Calculated properties

formula & symmetry & observed & method & result \\
\hline
scandium iron boride (Sc$_{3}$Fe$_{7}$B$_{2}$) & R$\bar{3}$m & - & r²SCAN & plasma energy ħω_p 2.68 eV; √⟨v_F²⟩ 3.13 ×10⁵ m/s; ρλ 23.7 ×10⁻¹⁶ Ω m²; minimum plasma energy ħω_p 2.29 eV; maximum Drude plasma frequency 3.33 eV; ρλ along the most favorable axis 17.0 ×10⁻¹⁶ Ω m² \\
Sr$_{2}$Zn$_{3}$Al$_{2}$ intermetallic & C2/m & - & r²SCAN & average atomic basin volume of strontium from Bader analysis 20.9 Å^3; average atomic basin volume of zinc from Bader analysis 25.0 Å^3; average atomic basin volume of aluminum from Bader analysis 21.7 Å^3 \\
LaAuAl intermetallic & P$\bar{6}$m2 & - & r²SCAN & 5d-projected local density of states at the Fermi level per eV per lanthanum atom 0.81; 4f-projected local density of states at the Fermi level per eV per lanthanum atom 0.087; 5d-projected local density of states at the Fermi level per eV per gold atom 0.047; 3p-projected local density of states at the Fermi level per eV per aluminum atom 0.39 \\
ScAu$_{6}$Zn$_{8}$ intermetallic & R$\bar{3}$ & - & r²SCAN & volume-normalized absorption cross section of a small nanosphere in water (400–700 nm) 13 μm²/μm³; volume-normalized absorption cross section of a small nanosphere in water (700–1350 nm) 5.2 μm²/μm³ \\
tantalum niobium sulfide (TaNb$_{3}$S$_{6}$) & P6$_{3}$22 & - & r²SCAN & V$_{zz}$(Ta) -4.97 ×10²¹ V/m²; Ta-site field-gradient asymmetry parameter 0.00; magnitude of the Ta quadrupole coupling constant 381 MHz; highest zero-field quadrupole resonance frequency of the Ta nuclei 81.6 MHz; V$_{zz}$(S) 2.01 ×10²¹ V/m²; S-site field-gradient asymmetry parameter 0.09 \\
lanthanum mercury sulfide (La$_{2}$HgS$_{4}$) & C2/m & - & r²SCAN+rVV10 & effective mass m$_{n}$* for electrons 8° away from the c axis 0.68 m_0; electron effective mass along b 1.1 m_0; CB effective mass m$_{e}$* at 8° from the a* direction 4.9 m_0 \\
lanthanum copper scandium sulfide (La$_{2}$CuScS$_{5}$) & Pnma & - & r²SCAN & compression modulus 83 GPa \\
MnAu$_{5}$Bi intermetallic & P4/mmm & - & r²SCAN & 3d-projected electron count per Mn site in the occupied bands 5.4; centre of gravity of the occupied Mn 3d states with respect to the Fermi energy -3.74 eV; 5d-projected electron count per Au site in the occupied bands 9.7; centre of gravity of the occupied Au 5d states with respect to the Fermi energy -4.66 eV; 6s-projected electron count per Bi site in the occupied bands 2.0; centre of gravity of the occupied Bi 6s states with respect to the Fermi energy -11.01 eV \\
tantalum iridium gallium antimonide (Ta$_{2}$Ir$_{2}$GaSb) & I$\bar{4}$2d & - & r²SCAN shifted to the HSE06 gap & calculated optical absorption onset relative to E$_{g}$ 0.47 eV; photon energy hν at the 10 per micron onset of direct absorption 2.44 eV; α$_{direct}$ at λ = 589 nm 2.0 per μm; maximum theoretical PV efficiency for a 0.5-micrometer-thick absorber (direct absorption only) 18.2 % \\
cesium bismuth bromide (Cs$_{2}$BiBr$_{5}$) & Pnma & - & r²SCAN+rVV10 shifted to the HSE06 gap & RI at 589 nm (along a) 2.07; n$_{b}$(589 nm) 2.14; real part of the refractive index for E ∥ c at 589 nm 2.14 \\
Sc$_{2}$Te$_{5}$O$_{13}$ & P$\bar{1}$ & - & r²SCAN+rVV10 & heat of formation -1.85 eV atom⁻¹ \\
CrPd$_{7}$Cu$_{4}$ intermetallic & C2/m & - & r²SCAN & net magnetic moment μ 0.00 μB per atom \\
GeO2 & I-42d & GeO2 (P42/mnm): electronic permittivity 4.1 (in the basal plane); GeO2 (hexagonal, P3121): size of the birefringence 0.04; GeO2 (quartz, P3121): refractive index 1.735 & r²SCAN shifted to the HSE06 gap & n(0) 1.60; optical permittivity ε$_{opt}$ 2.55; n(589 nm) 1.61; Δn(λ → ∞) 0.028; Δn at 589 nm 0.028; Abbe no. 51 \\
ZnScInSe3 & P21/m & - & r²SCAN+rVV10 & heat of formation -1.12 eV atom⁻¹ \\
RuIr6Zn & P4/mmm & - & r²SCAN & heat of formation -0.05 eV atom⁻¹ \\
Mg$_{2}$PtZn$_{6}$ intermetallic & P$\bar{3}$m1 & - & r²SCAN & unscreened free-electron (Drude) plasma energy 6.00 eV; minimum Drude plasma frequency over polarization directions 5.67 eV; position of the lowest plasmon resonance 12.57 eV; plasmonic figure of merit −ε′/ε″ at 633 nm 1.1; absorptance averaged over the solar spectrum in the opaque limit 23 %; VLT (10 nm film) 24 % \\